formula  symmetry  case  method  remark  top zone-centre optical mode [1/cm]  experiment
monoclinic sodium thallium cadmium telluride (NaTlCdTe₂)  C2/m, #12  -  GGA-PBEsol  without LO-TO splitting  168  -
rhombohedral Al₄BAs₃Sb₂  R3m, #160  pressurized to 2 GPa  GGA-PBEsol  without LO-TO splitting  613  -
orthorhombic MoNi₃ intermetallic  Pmmm, #47  -  HSE  without LO-TO splitting  286  -
orthorhombic B₃As₂Sb  Imm2, #44  -2.4% (010) biaxial strain  r²SCAN  without LO-TO splitting  719  -
tetragonal calcium platinum phosphide (CaPt₃P)  I4mm, #107  -  GGA-PBEsol  without LO-TO splitting  453  -
trigonal InAl₅As₃P₃  P3m1, #156  -3% (0001) biaxial strain  PET-OMAD-S (machine-learned potential)  without LO-TO splitting  454  -
ZnPd2Cu  Fm-3m  +1.6% biaxial strain in the (110) plane  HSE03  without LO-TO splitting  207  -
Cu2CdGeTe4  I-42m  -  r²SCAN  without LO-TO splitting  222  -
tetragonal Au₂AgIn₂Sn intermetallic  P-4m2, #115  -2.25% (001) biaxial strain  HSE12s  without LO-TO splitting  149  -
rhombohedral rubidium iridium fluoride (RbIrF₆)  R-3m, #166  lattice parameters set to KIrF₆ values  SevenNet-0 (machine-learned potential)  without LO-TO splitting  611  -
hexagonal diamond Si  P63/mmc  +2% biaxial strain in the (11-20) plane, other dimensions held  GGA-PBEsol  without LO-TO splitting  488  unstrained Si (4-layer polytype, P63/mmc): highest zone-centre phonon 516 cm⁻¹ (powder, Raman at room temperature)
AlB3N4  P-4m2  at 12 GPa  GGA-PBEsol  without LO-TO splitting  1197  -
B1 PbS  -  uniaxial strain ε = +1% along [110]  DFT-LDA  without LO-TO splitting  83  unstrained PbS (Fm-3m): highest zone-centre phonon 65 cm⁻¹ (at 300 K)
orthorhombic potassium zirconium fluoride (KZrF₅)  Immm, #71  biaxially strained by -1.5% in the (001) plane, cell otherwise fixed  r²SCAN  without LO-TO splitting  601  -
cubic Al₄LaY intermetallic  F-43m, #216  -  HSEsol  without LO-TO splitting  364  -
monoclinic MgSiO₃  C2/m, #12  +1.6% (001) biaxial strain  GGA-PBEsol  without LO-TO splitting  1017  unstrained MgSiO3 (R-3): highest zone-centre phonon 802 cm⁻¹ (powder, 293 K, Raman spectroscopy)
MgTi2Rh  P4mm  at 6 GPa  GGA-PBEsol  without LO-TO splitting  327  -
trigonal Na₂Ga₂S₃Se  P3m1, #156  pressurized to 3 GPa  r2SCAN+D3(BJ)  without LO-TO splitting  360  -
C49 TiSi₂  Cmcm, #63  uniaxial strain ε = +3% along [001]  r²SCAN  without LO-TO splitting  451  -
tetragonal In₂NBi  P4/nmm, #129  -  r²SCAN  without LO-TO splitting  450  -
tetragonal RbCd₄P₂As  P4/mmm, #123  -  PET-OMat-S (machine-learned potential)  without LO-TO splitting  235  -
hexagonal Al₄SiC₄  P6₃mc, #186  uniaxial strain ε = +2% along [1-100]  HSE  without LO-TO splitting  930  -
hexagonal BaAu₃Ga₂ intermetallic  P6/mmm, #191  lattice parameters set to BaPd₃Ga₂ values  HSE  without LO-TO splitting  224  -
CuAgIn2S2Se2  P1  -  MACE-MPA-0 (machine-learned potential)  without LO-TO splitting  284  -
tetragonal hafnium titanium nickel germanide (HfTiNi₂Ge₄)  P4mm, #99  pressurized to 10 GPa  PET-OMat-S (machine-learned potential)  without LO-TO splitting  295  -
orthorhombic strontium zinc oxide (Sr₂ZnO₃)  Pnma, #62  -  GGA-PBEsol  without LO-TO splitting  519  -
trigonal ordered GaTe₀.₇₅Se₀.₂₅  P3m1, #156  -  r2SCAN+D3(BJ)  without LO-TO splitting  294  -
pyrite-type NiS₂  Pa-3, #205  -  GGA-PBEsol  without LO-TO splitting  398  highest zone-centre phonon 490 cm⁻¹ (Raman)
CsSrH2F  P4/mmm  -  r2SCAN+D3(BJ)-ATM  without LO-TO splitting  1076  -
Pd2Cd5Cu  Cmmm  on the lattice of Pd2Cd5Au  GGA-PBEsol  without LO-TO splitting  176  -
monoclinic copper cadmium gallium sulfide (CuCdGaS₃)  Cm, #8  -1.5% (001) biaxial strain  PET-OMAD-S (machine-learned potential)  without LO-TO splitting  367  -
rhombohedral manganese hafnium chloride (MnHfCl₆)  R-3, #148  -  GGA-PBEsol  without LO-TO splitting  340  -